Calculated properties

crystal	space group	case	observed	method	cell volume per atom [Å³ per atom]
manganese(IV) oxyhydroxide (MnO(OH)2)	#9	-	-	r²SCAN+U	7.2
LiBeF3	Ibam	-	-	GGA-PBE	12.7
GdSc2UO6	Pmc21	-	-	r²SCAN+U	12.8
Fe3Ir4Si	P-3m1	-	-	r²SCAN	13.3
BaIn2 intermetallic	#74	-	-	r²SCAN	32.6
RbBe2PS	I4mm	-	-	r²SCAN	18.8
TlAsTe2	#227	-	-	r²SCAN+rVV10	29.8
Na2BeSi3	Pmma	-	-	r²SCAN+rVV10	20.1
Cr5Ga3 intermetallic	#140	-	-	r²SCAN	14.6
hafnium nickel antimonide Hf3Ni3Sb4	#160	-	-	r²SCAN+rVV10	21.4
potassium calcium yttrium selenide K2CaY2Se5	#160	-	-	r²SCAN+rVV10	28.3
chromium gallium germanide Cr5GaGe2	#140	no spin	-	r²SCAN	12.4
IrTe2	P-3m1	-	IrTe2 (C2): volume = 23.77 Å³/atom (100 K, diffraction)	r²SCAN+D4	24.4
LuAlSi	Cmcm	-	-	GGA-PBE	18.6
CsCl-type CsBr	Pm-3m	-	-	r²SCAN	40.4
cerium disilicide (CeSi2)	#141	-	-	GGA-PBE	19.9
sodium zirconium oxide Na6ZrO5	#107	-	-	HSE	13.3
cesium samarium zinc telluride CsSmZnTe3	#63	-	volume = 36.31 Å³/atom (153 K, diffraction)	r²SCAN	37.8
high-cristobalite aluminium phosphate	-	-	AlPO4 (P3121): volume = 12.89 Å³/atom (diffraction)	r²SCAN	17.5
mercury tin selenide Hg2SnSe4	#31	-	Hg2SnSe4 (I-4): volume = 27.55 Å³/atom (diffraction)	r²SCAN+rVV10	28.6
cesium chromium selenide Cs2CrSe2	#72	-	-	r²SCAN	36.7
silver magnesium fluoride Ag2MgF4	#55	-	-	GGA-PBE	14.1
sodium gold hafnium fluoride NaAuHfF6	#174	-	-	r²SCAN	12.0
lanthanum osmium iridium boride LaOsIrB2	#43	-	-	GGA-PBE	15.5